With HSE06 hybrid DFT, we obtain for Y4AgAl3 [I4/mmm] a computed electronic band gap of 0.00 eV. Calculations on BaSrPtCl [P21/m] with MACE-MPA-0 (machine-learned potential) yield an atomic volume of 31.5 Å^3/atom. Calculations on NbIr3 [Pm-3m] (+2.25% biaxial strain in the (001) plane) with DFT (PBEsol) yield a frequency of the lowest Γ-point optical mode (negative values denote imaginary frequencies) of 119.8 1/cm. Calculations on Cs2NaInCl4 [P2/m] with DFT (PBEsol) yield a transverse sound velocity vt of the polycrystalline aggregate of 1.462 km/s and a ΘD (elastic) of 151.7 K. Calculations on AgHg2BSe4 [I-4] ((001) biaxial strain, ε = -1.6%) with MACE-MPA-0 (machine-learned potential) yield a frequency of the lowest Γ-point optical mode (negative values denote imaginary frequencies) of 24.74 1/cm. Calculations on TaAs2 [P-1] with rev-vdW-DF2 yield an electronic density of states near the Fermi level (within about 0.4 eV) of 0.124 states/eV per atom. Calculations on NbTi2RuN4 [P3m1] with DFT (PBEsol) (remark: doubtful) yield a phonon resistivity ρph perpendicular to c at T = 300 K of 109.7 μΩ-cm, a c-axis ρe-ph at 300 K of 225.2 μΩ-cm, an electron-phonon coupling strength λ of 0.710 and a conduction-electron mean free path at 300 K of 1.330 nm. With SevenNet-0 (machine-learned potential), we obtain for Ga2NP [R3m] ((0001) biaxial strain, ε = -1.5%) a frequency of the lowest Γ-point optical mode (negative values denote imaginary frequencies) of 56.66 1/cm. Calculations on TaW3C2N2 [P3m1] with PET-OMAD-S (machine-learned potential) yield a c44 of 265.7 GPa, a ν (Hill average) of 0.247, a polycrystalline longitudinal sound velocity of 6.434 km/s, a transverse sound velocity vt of the polycrystalline aggregate of 3.729 km/s and a ΘD (elastic) of 564.9 K. With HISS+SOC, we obtain for LaGa6AlN8 [P-42m] a computed electronic band gap of 2.89 eV. Calculations on RhSn2 [Fm-3m] (+2% biaxial strain in the (001) plane) with rev-vdW-DF2 yield an atomic volume of 23.1 Å^3/atom. Measurements on unstrained RhSn2 (I4/mcm) find a volume of 19.37 Å³/atom (diffraction). Calculations on Pb2SeTe [P4/nmm] with MS-PBEl yield an atomic volume of 32.1 Å^3/atom.